At the r2SCAN level, Ga2SiSe in I-42d (+4.5% [100]/[001] shear strain) shows an energy at which optical absorption first reaches 10 per micrometre of 2.029 eV, a reflectance R at λ = 589 nm of 40.90 %, a n(589 nm) of 4.444, an optical constant k at λ = 589 nm of 0.664, a n(193 nm) of 1.315 and an optical constant k at λ = 193 nm of 2.560.
According to HSE06+D3(BJ), NbSe2 in Pa-3 has an electronic density of states near the Fermi level (within about 0.4 eV) of 0.674 states/eV per atom.
According to PBEsol, Pt2Ni3TiAl6 in Amm2 has a formation energy of -0.67 eV atom⁻¹.
According to r2SCAN, TaAg3 in I4/mmm (at the lattice parameters of TaPd3) has a second-order elastic constant C13 of 229.8 GPa, a second-order elastic constant C33 of 287.0 GPa, a second-order elastic constant C44 of 98.17 GPa and a Poisson's ratio (Voigt–Reuss–Hill average) of 0.414.
At the MACE-MPA-0+D3(BJ) (machine-learned potential) level, CaSnCd2O4 in Aem2 shows a formation energy of -1.72 eV atom⁻¹.
According to r2SCAN+rVV10, Ga4BN4As in R3m (pressurized to 4 GPa) has a volume strain εV of -4.614 %.
According to vdW-DF-cx, Mn5Ir4 in I4/mmm (pressurized to 12 GPa) (remark: not the ground state) has an electronic density of states near the Fermi level (within about 0.2 eV) of 1.235 states/eV per atom, a spin polarization P close to the Fermi level of 4.08 % and a maximum spin magnetic moment on a single atom of 1.702 Bohr magnetons.
At the mBEEF level, MoPdTe4 in P21/c shows an average volume per atom of 23.4 Å³/atom.
According to PET-MAD-S 1.6 (machine-learned potential), Ag3LaAs2 in P-3m1 (remark: without LO-TO splitting) has a highest Γ-point phonon frequency of 158 cm-1.
At the PET-OMat-S (machine-learned potential) level, Be3CdS4 in P-43m (at the lattice parameters of Be3ZnS4) shows a shear modulus (VRH average) of 35.28 GPa, a modulus of elasticity (Hill average) of 95.50 GPa, a second-order elastic constant C11 of 147.4 GPa, a second-order elastic constant C12 of 89.31 GPa, a second-order elastic constant C44 of 40.17 GPa and a Poisson's ratio (Voigt–Reuss–Hill average) of 0.353.
At the HSE06 level, Ag2GeSiTe4 in Aem2 shows a calculated band gap of 0.76 eV.
According to PBEsol, Cs2HfF4Br2 in C2/m (+3% biaxial strain in the (001) plane, other dimensions held) has a calculated direct gap Eg,dir of 4.959 eV.
According to PBEsol, HfAg in P4/nmm (+1.5% shear strain between [100] and [001]) has an electronic density of states near the Fermi level (within about 0.2 eV) of 0.524 states/eV per atom, an average vF of 4.989 10⁵ m/s, a strain energy Es of 1.135 meV atom⁻¹ and a shear stress component of 1.284 GPa.
According to PBEsol, Li2ZnGeS4 in Ama2 has a formation energy of -0.89 eV atom⁻¹.
According to LDA, AlB2-type VB2 in P6/mmm ((0001) plane strained biaxially by -1.6%) has a lowest optical-branch frequency at the BZ center (negative for an imaginary mode) of 508.6 cm-1.
According to PBEsol, TiIrCuAl5 in P3m1 ((0001) plane strained biaxially by +3%) has an electronic density of states near the Fermi level (within about 0.2 eV) of 0.550 states/eV per atom, a strain energy Es of 16.77 meV atom⁻¹ and a half-trace of the in-plane stress tensor (compression negative) of 5.993 GPa.
According to PBEsol, Heusler Ni2CuSn has an average volume per atom of 12.8 Å³/atom. As measured, it has a volume of 13.05 Å³/atom (diffraction).
According to HSE12s, Cu2CdSnSeTe3 in Cm has a calculated band gap of 0.71 eV.
According to EAM (force field), TaW7 in P4/mmm ((100) plane strained biaxially by -1%) has a strain energy Es of 5.513 meV atom⁻¹ and a half-trace of the in-plane stress tensor (compression negative) of -5.607 GPa.
At the HSE06+D3(BJ) level, Ti3S4Te2 in P-3m1 shows an electronic density of states near the Fermi level (within about 0.2 eV) of 0.185 states/eV per atom.
According to r2SCAN, K2H2Te in C2/c has a calculated direct gap Eg,dir of 3.785 eV.
At the r2SCAN level, α-CdP2 ((100) plane strained biaxially by +2%) shows an average electron effective mass of 0.54 m₀.
According to WC, rock-salt CsH has a K0 of 11 GPa. When CsH (Fm-3m) is measured, the bulk modulus is 8 GPa (NaCl structure).
At the LDA level, Mg3Cd2HgTe6 in Cm shows an average electron effective mass of 0.09 m₀.